Simulation summary

Calculations on Ag5AuSn2 (Pmm2) (on the lattice of Ag5CuSn2) with revPBE yield a DOS within ~0.2 eV of E_F of 0.287 states/eV per atom.
With DFT-PBEsol, we obtain for a sheet of GeBiSbS4 (+0.5% biaxial strain in its plane) a mean nearest-neighbour distance of 2.687 angstrom, a thickness t measured between outermost atomic centres of 9.585 angstrom, a shortest S–X distance (X in the first shell) of 2.653 angstrom and a maximum distance from S to its first-shell neighbors of 2.953 angstrom.
Calculations on ordered Zr₀.₅Ti₀.₅Si₀.₅Ge₀.₅ (Pmmm) with PET-OMAD-S (machine-learned potential) yield a lowest Γ-point phonon frequency excluding acoustic modes (imaginary reported as negative) of -62.32 1/cm.
With DFT-PBE, we obtain for breathing pyrochlore Cr₄CuGaS₈ (uniaxial [111] strain of +2%) a maximum site-projected spin moment of 2.685 Bohr magnetons and a ΔE vs. the undeformed cell of 2.570 meV/atom. Experiment gives unstrained Cr4CuGaS8 (F-43m) an ordered moment of 2.47 μB (for Cr, 2 K, powder neutron diffraction).
Calculations on HfO₉Pb₃Ti₂ (P4/mmm) with DFT-PBEsol yield a cell volume per atom of 12.7 Å3/atom.
With DFT-PBEsol, we obtain for bismuth antimonate (BiSbO₄) (P2₁/c) (-1.5% (001) biaxial strain) a lattice parameter a of 5.656 angstrom, a unit-cell edge length b of 8.452 angstrom, a unit-cell edge length c of 7.792 angstrom, a crystallographic density D_x of 7.471 g cm⁻³, a mean nearest-neighbour distance of 2.000 angstrom and a shortest O–X distance (X in the first shell) of 1.917 angstrom.
Calculations on GaGeLi (P6₃mc) (-1% (0001) biaxial strain) with PBE+D3(BJ) yield a theoretical band gap E_g of 0.00 eV.
Calculations on AlAs₃Ga₂ (I-4m2) (uniaxial [110] strain of +2%) with HSE06@PBE yield a theoretical band gap E_g of 1.20 eV.